DFT results

According to r2SCAN, cubic diamond (carbon) (+1.2% [111] uniaxial strain) has a calculated smallest direct gap of 5.597 eV. In experiments on unstrained C (diamond, Fd-3m), the smallest direct gap is 7.3 eV (298 K). According to HSE06@PBE, WSTe (space group R3m) (at 2 GPa) has a calculated smallest direct gap of 1.945 eV. At the HSE06 level, rhombohedral lutetium orthoaluminate (space group R3c, No. 161) shows a calculated smallest direct gap of 7.026 eV. According to HSE06, tetragonal CsCuC2 (space group P4/mmm, No. 123) has a calculated smallest direct gap of 2.935 eV, a shear modulus (Hill average) of 12.06 GPa, a Young's modulus (Hill average) of 31.40 GPa, an elastic constant C11 of 23.80 GPa, an elastic constant C12 of 12.14 GPa and an elastic constant C13 of 0.36 GPa. According to r2SCAN+rVV10, monoclinic HfZrTiS6 (space group Cm, No. 8) (+1.2% [010] uniaxial strain) has a calculated smallest direct gap of 0.740 eV. According to HSE06, Ba2H2O2ClBr (space group P3m1) (on the lattice of Sr2H2O2ClBr) has a calculated smallest direct gap of 6.336 eV. According to evGW0@PBEsol, cubic Ba2SrSeO6 (space group Fm-3m, No. 225) has a calculated smallest direct gap of 5.118 eV. According to HISS+SOC, cubic LaNiBi (space group F-43m, No. 216) has a calculated smallest direct gap of 0.987 eV, a hole mass (harmonic mean over directions) of 0.180 m_e, a shear modulus (Hill average) of 41.75 GPa, a Young's modulus (Hill average) of 106.5 GPa, an elastic constant C11 of 174.0 GPa and an elastic constant C12 of 31.26 GPa. According to HISS, tetragonal ordered AgIn0.5Al0.5Se2 (space group I-4, No. 82) has a calculated smallest direct gap of 2.005 eV. At the HSE06 level, rhombohedral B3N2Sb (space group R32, No. 155) shows a calculated smallest direct gap of 1.732 eV. At the DD-r2SCANH level, orthorhombic mercury(II) sulfate (space group Pmn21, No. 31) shows a calculated smallest direct gap of 5.147 eV. According to LDA, Li2MgSnSe4 (space group I-4) has a calculated smallest direct gap of 1.757 eV. As measured, Li2MgSnSe4 (orthorhombic diamond-like, Pmn21) has a band gap of 2.62 eV (powder, 300 K, UV-vis-NIR diffuse reflectance). According to DD-r2SCANH, 2H-aluminium nitride (-0.5% [0001] uniaxial strain) has a calculated smallest direct gap of 6.667 eV. Experiment gives unstrained AlN (adamantine, P63mc) a band gap of 6.2 eV (300 K). At the GLLB-SC level, tetragonal ordered Hf0.5Zr0.5O2 (space group I-4m2, No. 119) shows a calculated smallest direct gap of 7.437 eV. At the HSE06+D3(BJ) level, TiPtS2Se2 (space group P3m1) shows a calculated smallest direct gap of 0.482 eV. At the GAM level, LiIn2PS2 (space group I-4m2) shows a calculated smallest direct gap of 1.528 eV. According to DD-RSH-CAM, tetragonal CaNbNO2 (space group P4mm, No. 99) has a calculated smallest direct gap of 4.211 eV. At the HSE06 level, orthorhombic Cu2SnTe3 (space group Imm2, No. 44) (remark: doubtful) shows a calculated smallest direct gap of 0.294 eV. At the HSE06 level, tetragonal Cs2PoI6 (space group I4/m, No. 87) shows a calculated smallest direct gap of 2.485 eV. At the r2SCANh level, rhombohedral ordered In0.25Ga0.75P0.25As0.75 (space group R3m, No. 160) (+3% [1-100] uniaxial strain) shows a calculated smallest direct gap of 0.796 eV, an energy relative to the unstrained cell of 7.326 meV/atom and a uniaxial stress, positive in tension of 3.343 GPa. At the HSE06 level, rhombohedral SrAg2PbCl6 (space group R-3, No. 148) (at a pressure of 3 GPa) shows a calculated smallest direct gap of 4.771 eV. At the TPSSh level, tetragonal lead(II) titanate (space group P4mm, No. 99) (-1% equibiaxial strain in (110)) shows a calculated smallest direct gap of 3.581 eV. According to PBEsol0, trigonal MgCdZnO3 (space group P3m1, No. 156) (at a pressure of 10 GPa) has a calculated smallest direct gap of 2.678 eV. According to HSE06, wurtzite cadmium monosulfide (applied [0001]–[1-100] shear of +2.25%) has a calculated smallest direct gap of 1.968 eV. Experimentally, unstrained CdS (P63mc) has a band gap of 2.5 eV (298 K). According to TASK, MgGa2Se3Te (space group P1) (+0.75% uniaxial strain along [010]) has a calculated smallest direct gap of 3.112 eV. According to HSE06, cubic platinum dinitride (space group Pa-3, No. 205) (-1.5% [001] uniaxial strain) has a calculated smallest direct gap of 2.629 eV. At the HSEsol level, rhombohedral GeSbSe3 (space group R-3, No. 148) shows a calculated smallest direct gap of 0.210 eV. According to DD-r2SCANH, tetragonal ordered In0.25Al0.75Sb (space group I-42m, No. 121) (-2% equibiaxial strain in (100)) has a calculated smallest direct gap of 1.721 eV. According to HSE06, monoclinic diyttrium triselenide (space group P21/m, No. 11) (with the lattice vectors of Bi2Se3) has a calculated smallest direct gap of 2.352 eV. At the HSE06 level, GaAl3N4 (space group R3m) shows a calculated smallest direct gap of 4.484 eV. Experimentally, Al0.75Ga0.25N (alloy, wurtzite, P63mc) has a band gap of 5.25 eV (film, 300 K, deep-UV photoluminescence). According to HSE06, cubic cadmium monoxide (space group Fm-3m, No. 225) (+2.4% biaxial strain in (001), no Poisson relaxation) (remark: doubtful) has a calculated smallest direct gap of 1.932 eV. As measured, CdO (Fm-3m) has a smallest direct gap of 2.22 eV (polycrystal, optical, degenerate n-type, annealed at 800 C, Burstein shifted, photocurrent spectroscopy). According to HSE06, cubic aluminium arsenide (-1% equibiaxial strain in (111)) has a calculated smallest direct gap of 2.962 eV. Experiment gives unstrained AlAs (F-43m) a smallest direct gap of 3.13 eV (Gamma-Gamma).